In2AlP3 (I-4m2, no. 119); DFT-HSE06; mean atomic volume: 23.8 A^3/atom
ordered Al2CSe0.5S0.5 (I-4, no. 82); DFT-HSE06; mean atomic volume: 15.8 A^3/atom
rutile niobium(IV) oxide (P42/mnm, no. 136); DFT-r2SCAN; mean atomic volume: 11.8 A^3/atom; vs experimental value: NbO2 (I41/a): volume 11.59 Å³/atom (diffraction)
Ni3Se4O10Cl2 (C2/m); r2SCAN+U; mean atomic volume: 14.6 A^3/atom